{"formula": "Ga₃AlP₂As₂", "sg": "P3m1", "xc": "DFT-PBEsol", "computed bandgap energy [eV]": 0.99}
{"formula": "HfThBr₈", "sg": "I4̄m2", "case": "in the HfThCl₈ lattice", "xc": "r2SCAN+D3(BJ)+SOC", "computed bandgap energy [eV]": 2.67}
{"formula": "Pt2FePd5", "sg": "I4/mmm", "xc": "DFT-r2SCAN", "net magnetic moment μ [Bohr magnetons per atom]": 0.76}
{"formula": "TiIrCu2", "sg": "P4/mmm", "xc": "rMS-RPBEl", "mean atomic volume [Å^3/atom]": 13.2}
{"formula": "Zr₂PtPd", "sg": "Amm2", "xc": "HISS", "D(E) averaged from about 0.2 eV below to about 0.2 eV above E_F [states/eV per atom]": 0.350, "⟨v_F⟩ [10⁵ m/s]": 4.734}
{"formula": "YSc₃Al₄Si₄", "sg": "Cm", "xc": "rev-vdW-DF2", "remark": "doubtful: it includes the strain energy of another functional's geometry", "E_form [eV per atom]": -0.60}
{"formula": "VIr", "sg": "Pm3̄m", "xc": "DFT-PBEsol", "remark": "without LO-TO splitting", "highest-frequency Γ mode without LO–TO splitting [cm⁻¹]": 180}
{"formula": "Ti₂Ga", "sg": "Immm", "xc": "PET-OMAD-S (machine-learned potential)", "E_form [eV per atom]": -0.38, "lab value": "Ti2Ga (P63/mmc): formation enthalpy -117 kJ/mol (give or take 0.015, by high-temperature direct synthesis calorimetry)"}
{"formula": "W4Rh", "sg": "R-3m", "xc": "HSE12s", "computed bandgap energy [eV]": 0.00}
{"formula": "CaLiSn", "sg": "I4/mmm", "xc": "PBEsol+D3(BJ)", "remark": "doubtful: it includes the strain energy of another functional's geometry", "E_form [eV per atom]": -0.53}
{"formula": "RbCsAu₄P₂", "sg": "I4̄m2", "xc": "DFT-r2SCAN", "remark": "without LO-TO splitting", "highest-frequency Γ mode without LO–TO splitting [cm⁻¹]": 452}
{"formula": "RbKAuP", "sg": "Ama2", "xc": "DFT-PBEsol", "mean atomic volume [Å^3/atom]": 28.8}
{"formula": "BaSrCaFeO₅", "sg": "Imm2", "case": "pressurized to 4 GPa", "xc": "optB86b-vdW", "computed bandgap energy [eV]": 0.00}
{"formula": "Al₂SSe₂", "sg": "Imm2", "xc": "DFT-r2SCAN", "E_form [eV per atom]": -1.09}
{"formula": "Mn₄Rh₄BiSb₃", "sg": "P4̄3m", "xc": "DFT-r2SCAN", "net magnetic moment μ [Bohr magnetons per atom]": 1.24}
{"formula": "Ba2SrH3O3Br3", "sg": "R3", "xc": "DFT-r2SCAN", "lowest zone-centre optic mode frequency (negative when imaginary) [cm⁻¹]": 41.65, "mean clamped-ion dielectric constant": 3.028, "directionally averaged long-wavelength refractive index": 1.740, "linear birefringence (e-ray index minus o-ray index)": -0.044}
{"formula": "AlCu", "sg": "Cmcm", "case": "on the lattice of SnCu", "xc": "DFT (LDA)", "D(E) averaged from about 0.2 eV below to about 0.2 eV above E_F [states/eV per atom]": 0.437, "⟨v_F⟩ [10⁵ m/s]": 9.911}
{"formula": "Ta4Rh4Ga2BiSb", "sg": "I-4", "xc": "r2SCAN+rVV10", "remark": "doubtful", "conduction-band effective mass [m_e]": 0.30}
{"formula": "TiPt₃", "sg": "I4/mmm", "xc": "EAM (force field)", "mean atomic volume [Å^3/atom]": 15.5, "lab value": "TiPt3 (P-3m1): volume 14.61 Å³/atom (diffraction)"}
{"formula": "V₂MoRu", "sg": "Fm3̄m", "xc": "mBEEF", "D(E) averaged from about 0.2 eV below to about 0.2 eV above E_F [states/eV per atom]": 0.493}
{"formula": "Zn₂Zr₃O₈", "sg": "C2/m", "xc": "DFT-r2SCAN", "hole conductivity effective mass (directional harmonic mean) [m_e]": 1.504}
{"formula": "EuMn2Sb2", "sg": "P3m1", "xc": "DFT-r2SCAN", "D(E) averaged from about 0.2 eV below to about 0.2 eV above E_F [states/eV per atom]": 0.423, "spin polarization near the Fermi level [%]": 90.38, "maximum spin magnetic moment on a single atom [Bohr magnetons]": 6.880}
{"formula": "Nb₂FePtSn₂", "sg": "I4̄2d", "xc": "DFT-HSE06", "computed E_g (direct) [eV]": 1.268}
{"formula": "BaZnSnSi₂", "sg": "I4̄m2", "xc": "DFT-r2SCAN", "E_form [eV per atom]": -0.16}